Measurements on TaYO4 (M' monoclinic, P2/c) find a formation enthalpy of -2067 kJ/mol (powder, 298 K, oxide melt solution calorimetry with literature oxide enthalpies). GGA-PBE predicts that TaYO<sub>4</sub> (I-4m2, tetragonal) has a heat of formation of -3.23 eV per atom.

GGA-PBE predicts that Mg<sub>2</sub>SrSb<sub>2</sub> (P-3m1, trigonal) (remark: without LO-TO splitting) has a maximum zone-center phonon frequency (no LO-TO splitting) of 234 cm⁻¹.

GGA-PBEsol gives CdIn2Se4 (Aem2) a heat of formation of -0.52 eV per atom.

Measurements on unstrained In2Pt (Fm-3m) find a volume of 21.37 Å³/atom (diffraction). GGA-PBE predicts that In<sub>2</sub>Pt (Fm-3m, cubic) (+1% (001) biaxial strain) has a volume of 22.7 A^3/atom.

GGA-PBE predicts that ScZr<sub>3</sub> (Pm-3m, cubic) (lattice parameters set to CeZr<sub>3</sub> values) has a ⟨d<sub>NN</sub>⟩ of 3.256 angstrom and a mean Sc-site bond distance (CN = 12) of 3.256 angstrom.

PET-OMat-S (machine-learned potential) gives Al<sub>2</sub>NiCo (R3m, rhombohedral) a volume of 12.8 A^3/atom.

GGA-PBEsol predicts that Cu<sub>2</sub>AsCl (P3m1, trigonal) has a heat of formation of -0.09 eV per atom.

GGA-PBEsol gives Pb<sub>3</sub>S<sub>2</sub>Se (P2/m, monoclinic) an a-axis lattice constant of 7.302 angstrom, a cell length b of 4.217 angstrom, a c lattice constant of 10.33 angstrom, a D<sub>calc</sub> of 7.986 g/cm^3, a ⟨d<sub>NN</sub>⟩ of 2.965 angstrom and an interaxial angle β in the conventional cell of 90.00 deg.